compound; symmetry; system; theory; remark; result; measured
alpha″-Fe8N(101); -; 12.4 Å slab; GGA-PBEsol; -; magnetic moment 2.06 μB/atom; -
Au1 Ge2 In3 Sr3(10-10); #189; 19.6 Å slab; r²SCAN; -; E_surf 0.77 J/m²; -
Pt4NiAg; P4/mmm; (110) surface, 3.9 Å film; PBEsol+DMFT; -; calculated E_gap 0.00 eV; -
Al1 Cu4 Y5; #123; -; GGA-PBEsol; -; D(E) averaged from about 0.2 eV below to about 0.2 eV above E_F 0.595 states/eV per atom; -
Co1 Ge2 Ni1 Sc1; #119; -; r²SCAN; -; "lattice parameter along the a axis 3.885 Å; lattice parameter c 9.843 Å"; -
Mo3 Nb3 Pb1 Si1; #146; -; HSE12; -; calculated E_gap 0.00 eV; -
In2 Mg1 Sr8(010); #71; 9.6 Å slab; r²SCAN; -; E_surf 0.45 J/m²; -
Al3 Co1 Ru2; #123; V(Ru)[0], vs. pure elements, 24 atoms/cell; MS0; -; ΔE_f 1.74 eV; -
Al2 Nb1 V1; #123; v(Al)[0], 32-atom simulation cell; HSE06; -; D(E) averaged from about 0.4 eV below to about 0.4 eV above E_F 0.490 states/eV per atom; -
Al1 Li1 Pt1 Ti1; #129; -; GGA-PBEsol; -; D(E) averaged from about 0.4 eV below to about 0.4 eV above E_F 0.516 states/eV per atom; -
Hf4 S9 Se1 Zr1; #156; V(Hf)[0] (site 2 of 4), 60-atom simulation cell; HSE06+D3(BJ); doubtful: the cell, or its vacuum, may be too small for this result; "calculated largest gap near E_F 1.459 eV; calculated HOMO-LUMO energy gap ΔE_HL 1.459 eV"; -
Sb2 Se1 Y3(11-20); #164; 6.4 Å slab; r2SCAN+D3(BJ)-ATM; -; work function 3.53 eV; -
Al1 As1 In5 P5; #146; -; r²SCAN; -; volume per atom 25.2 Å³/atom; -
dilithium peroxide (LiO); #12; Mg(Li), 6.25% Mg substitution; mTASK; doubtful; calculated largest gap near E_F 2.474 eV; undoped LiO (P63/mmc): optical gap 3.0 eV (powder, 295 K, UV/Vis diffuse reflectance)
Ge3 Ti5; #193; W(Ti) (8-fold site), 1 out of 20; r2SCAN+SOC; doubtful: it includes the strain energy of another functional's geometry; energy of substitution 1.15 eV; -
Ag1 Cd1 Cu1 I4; #5; -; GGA-PBEsol; -; "harmonic mean of the directional hole effective masses 0.551 m_e; alloy formation enthalpy from the I-42m parent compounds Ag2CdI4 and Cu2CdI4 -0.867 meV/atom"; -
CoVO4; Cmcm; -; HSE06; -; "calculated largest gap near E_F 3.126 eV; calculated HOMO-LUMO energy gap ΔE_HL 3.126 eV"; -
Nb1 Se1 Sn2 Te7 Zr1; #6; -; LDA; doubtful: it includes the strain energy of another functional's geometry; alloy formation enthalpy from the Pm parent compounds ZrNbSn2Te8 and ZrNbSn2Se8 -11.08 meV/atom; -
Ag2 Al2 Sr1(100); #139; 6.5 Å slab; r²SCAN; -; E_surf 0.91 J/m²; -
magnesium diiodide (MgI2); #156; S(I) (site 3 of 6), 1 out of 24; PBEsol+SOC; -; "total magnetization of the cell 0.975 Bohr magnetons; max. atomic spin moment m_s 0.344 Bohr magnetons; maximum absolute site-resolved orbital moment m_orb 0.010 Bohr magnetons"; -
Al2 Ga1 N4 Y1; #6; Zn(Ga), 1 out of 4; PET-OMat-S (machine-learned potential); -; energy of substitution 1.84 eV; -
F6 Ga1 In2 Na1; #225; Pb(Ga), 1 out of 4; DD-RSH-CAM; -; "calculated largest gap near E_F 3.434 eV; calculated HOMO-LUMO energy gap ΔE_HL 0.000 eV; total magnetization of the cell 1 Bohr magnetons; max. atomic spin moment m_s 0.101 Bohr magnetons"; -
C1 Nb1 Ru1 Zr1; #187; W(Nb), 1 out of 8; GGA-PBEsol; -; D(E) averaged from about 0.4 eV below to about 0.4 eV above E_F 0.610 states/eV per atom; -
Ag2CuSnSe4; I-4; neutral Sn vacancy, 32-atom cell; r²SCAN; -; D(E) averaged from about 0.4 eV below to about 0.4 eV above E_F 0.659 states/eV per atom; -
Cr3 P3 Ta2 Ti1; #38; -; rSCAN; doubtful: it includes the strain energy of another functional's geometry; heat of formation -0.78 eV atom⁻¹; -
Cr3 V4(010); #8; 4.3 Å slab; r²SCAN; -; E_surf 3.31 J/m²; -
Pt1 S1 Sb1; #198; Se(S), 1 out of 8; r²SCAN; -; D(E) averaged from about 0.4 eV below to about 0.4 eV above E_F 0.402 states/eV per atom; -
B1 Pt2 Sr1; #153; Al(B), 1 out of 9; mBEEF; -; D(E) averaged from about 0.4 eV below to about 0.4 eV above E_F 0.348 states/eV per atom; -
Sb1 Se8 V4(001); #216; 5.1 Å slab; PBEsol+DMFT; -; "largest lasting magnetic moment of any d shell in the paramagnetic regime 1.950 Bohr magnetons; max. d-shell μ_inst 2.439 Bohr magnetons"; -
Hf1 O8 Si2 Ti1; #21; V(Hf)[0], 48-atom simulation cell; r2SCAN+D3(BJ)-ATM; -; "calculated largest gap near E_F 1.721 eV; calculated HOMO-LUMO energy gap ΔE_HL 0.122 eV"; -
LaCoSb2; P4/nmm; (100) surface, 4.3 Å film; GGA-PBEsol; -; max. atomic spin moment m_s 0.000 Bohr magnetons; -
N1 Sc2 Sn1(11-20); #166; 9.8 Å slab; optB88-vdW; doubtful: it includes the strain energy of another functional's geometry; E_surf 1.50 J/m²; -